Computed values

crystal; symmetry; case; theory; remark; result; lab value
Os3RuP8(010); P2/m, no. 10; -; r²SCAN; -; surface formation energy 1.93 J/m2; -
Cs3Ge8Si15; Pm-3n, no. 223; -; r²SCAN; -; cell volume per atom 22.1 Å3/atom; -
OsSbTe; P21/c; (100) surface; the study of a molecule's splitting in DFT (r2SCAN, on a path from the gas that only a learned potential relaxed); on (100); r2SCAN H2(g) dissociative chemisorption barrier 0 eV; -
BeCN2; Pmma, no. 51; -; HSE06; -; calculated electronic band gap 3.16 eV; -
Sc3CuCs2Se6; P321, no. 150; -; HSE06; -; calculated minimum direct energy gap 2.62 eV; -
Cd6Si2As5Cl5; C2; -; r2SCAN+rVV10; -; "calculated density 4.74 g/cm^3; energy relative to competing phases 30 meV atom⁻¹; crystal binding energy relative to isolated atoms 2.86 eV atom⁻¹"; -
SnNbTa14; Cmmm, no. 65; -; r²SCAN; -; calculated electronic band gap 0.00 eV; -
P2O3; P2_1, no. 4; -; r2SCAN+rVV10; -; "calculated density 2.51 g/cm^3; energy relative to competing phases 57 meV atom⁻¹; crystal binding energy relative to isolated atoms 4.89 eV atom⁻¹"; "P2O3 (monoclinic, P21/m): density = 2.135 g/cm³; P2O3 (P21/m): cohesive energy = 4.5538 eV per atom (298 K)"
Fe16NaGe7O32; R3m, no. 160; -; r2SCAN+U; -; "maximum atomic magnetic moment μ_max 3.80 μB; saturation magnetization 0.00 T; ferromagnetic stabilization energy relative to the lowest competing magnetic order -19 meV per magnetic atom"; -
Zr3CN2; P-3m1; -; r²SCAN; -; "calculated density 7.00 g/cm^3; energy relative to competing phases 10 meV atom⁻¹; electronic DOS g(E_F) 0.30 per eV per atom"; -
KSi18C18H12Br; P312, no. 149; -; r2SCAN+rVV10; -; "hole self-trapping energy 0.01 eV; single-particle level of the hole polaron measured from the VBM 0.16 eV"; -
Sc9Al; P-6m2; -; r²SCAN; -; "shear modulus 36 GPa; elastic modulus 90 GPa"; -
Ru2ThLa; Pmmn, no. 59; -; r²SCAN; -; "shear modulus 23 GPa; elastic modulus 62 GPa"; -
TcPt4; R-3m; no spin; r²SCAN; -; ΔE_f -0.09 eV atom⁻¹; -
ThN2(201); C2/m, no. 12; -; r²SCAN; -; molecular H2 adsorption energy (DFT, r2SCAN) -0.08 eV; -
RuTeSe; P2_13, no. 198; -; r2SCAN+rVV10; -; cell volume per atom 19.8 Å3/atom; -
Na2GeO3; C2/m, no. 12; -; r²SCAN; -; magnetic moment 0.00 μB per atom; -
Na2S·5H2O; Cmcm; (110) surface; r2SCAN+rVV10; -; surface formation energy 0.42 J/m2; -
BaS2; P63/mmc; -; HSE06+D3; -; cell volume per atom 32.6 Å3/atom; BaS2 (C2/c): volume = 29.04 Å³/atom (diffraction)
Ru6Ba5O24; P-1, no. 2; -; r²SCAN; -; "calculated density 4.51 g/cm^3; energy relative to competing phases 37 meV atom⁻¹; crystal binding energy relative to isolated atoms 4.95 eV atom⁻¹; electronic DOS g(E_F) 0.22 per eV per atom"; -
ScSbSe3; C2/c; -; r²SCAN; -; r2SCAN-calculated ε_inf 10.79; -
LiAsTeO6; P321; (10-10) surface; HSE06, as a correction to r2SCAN+rVV10; -; IP_HSE06 9.86 eV; -
GaBrCl; C2/m, no. 12; -; rev-vdW-DF2; -; "calculated density 3.44 g/cm^3; energy relative to competing phases 38 meV atom⁻¹"; -
Sn2Co2ScLi(0001); P-3m1, no. 164; -; r²SCAN; -; vacuum work function 3.11 eV; -